First-principles data

Calculations on DyZnGa (P63/mmc) with r2SCAN yield a volume per atom of 19.8 Å³/atom. With Boltzmann equation in r2SCAN+rVV10, we obtain for CsRbInSb2 (Pnma, orthorhombic) (temperature: 300) an average κ_lat (r2SCAN+vdW, 300 K) of 0.22 W/(m K), a smallest principal value of the lattice thermal conductivity tensor at 300 K from the Boltzmann transport equation with r²SCAN of 0.19 W/(m K), a highest-to-lowest directional ratio of lattice thermal conductivity κ_l at 300 K obtained by solving the BTE with r2SCAN force constants of 1.25, a mean ratio of phonon line width to phonon frequency at 300 K (DFT-BTE, r2SCAN) of 5.06 % and an off-diagonal fraction κ_OD/κ_L at 300 K (BTE, r2SCAN) of 46.94 %. With r2SCAN+D4, we obtain for Sb4As2Te3 (P-3m1) an incompressibility of 35 GPa. With r2SCAN, we obtain for MgGaON (Pca21) a modulus of rigidity of 74 GPa and a modulus of elasticity in tension of 191 GPa. With r2SCAN, we obtain for Be2PtS3 (P-4m2, tetragonal) a BTE-calculated LTC along the a axis at 300 K using r2SCAN of 61.26 W/(m K), a component of the lattice thermal conductivity tensor along b at 300 K (DFT-r2SCAN, BTE) of 61.26 W/(m K), a κ_L along c at 300 K (r2SCAN-BTE) of 11.08 W/(m K), a mean free path above which phonons carry half of the heat at 300 K (Boltzmann transport, r²SCAN) of 116.1 nm, a Tr(κ_L)/3 of the isotopically pure material at 300 K (BTE, r2SCAN functional) of 46.47 W/(m K) and a τ_4ph⁻¹/τ_tot⁻¹ for heat-carrying modes (r2SCAN-BTE, T = 300 K) of 4.5 %. With evGW0, we obtain for MgGeN2 (I-42d) a theoretical band-gap energy of 4.61 eV. Experimentally, MgGeN2 (Pna21) has a band gap of 4.28 eV (film, optical transmittance). Calculations on the Cu4Mn13Al11Te32(001) surface (P-4, tetragonal) with r2SCAN yield a surface energy per unit area of 0.50 J/m^2. With r2SCAN, we obtain for Y5Pt2In4 (Pbam, orthorhombic) a principal plasma energy ratio ħω_p,mid/ħω_p,max of 0.56, a solar absorptance α_s (flat surface) of 43 %, a T_vis (daylight, 10 nm thick film) of 25 %, a quasi-static Q_LSPR (−ε_1/ε_2) at 633 nm of 0.00, a reflectance at 633 nm of 53 % and a polarization-dependent reflectance difference (633 nm) of 5 points. With r2SCAN+rVV10, we obtain for VO(PO4) (P4/n) a volume per atom of 10.9 Å³/atom. When VO(PO4) (Pnma) is measured, the volume is 11.87 Å³/atom (diffraction). With r2SCAN, we obtain for RbBiSb (C2/m) a ρ of 5.33 g/cm³, a formation energy with respect to competing phases of 41 meV/atom and an E_coh per atom of 2.21 eV per atom. With r2SCAN, we obtain for Hf2TiPt3Zn3 (P63/mmc, hexagonal) a theoretical band-gap energy of 0.00 eV. Calculations on ordered Mg0.5Hg0.125Cd0.25Zn0.125Sb2 (I222, orthorhombic) (temperature: 300) with Boltzmann equation in r2SCAN+rVV10 yield a mean ratio of phonon line width to phonon frequency at 300 K (DFT-BTE, r2SCAN) of 3.04 % and an off-diagonal fraction κ_OD/κ_L at 300 K (BTE, r2SCAN) of 15.11 %. With the bands' velocities (r2SCAN, with PBEsol's spin-orbit correction), we obtain for LiMgTi2TaC2O3 (R3m, rhombohedral) (spin-orbit: if heavy) a Drude plasma frequency from r2SCAN, SOC-corrected where applicable of 3.73 eV. With r2SCAN's bands fitted to HSE06's (with spin-orbit coupling), we obtain for BaThP2 (R-3m, rhombohedral) (temperature: 600, bands: hse06, carriers: electrons, doping: 19) an E_g used (HSE06+SOC) of 0.73 eV. With r2SCAN, we obtain for fluorite-type SnO2 a magnetic moment of 0.00 Bohr magnetons per atom. With r2SCAN, we obtain for MgBe2N2 (P-3m1, trigonal) a modulus of rigidity of 182 GPa and a modulus of elasticity in tension of 418 GPa.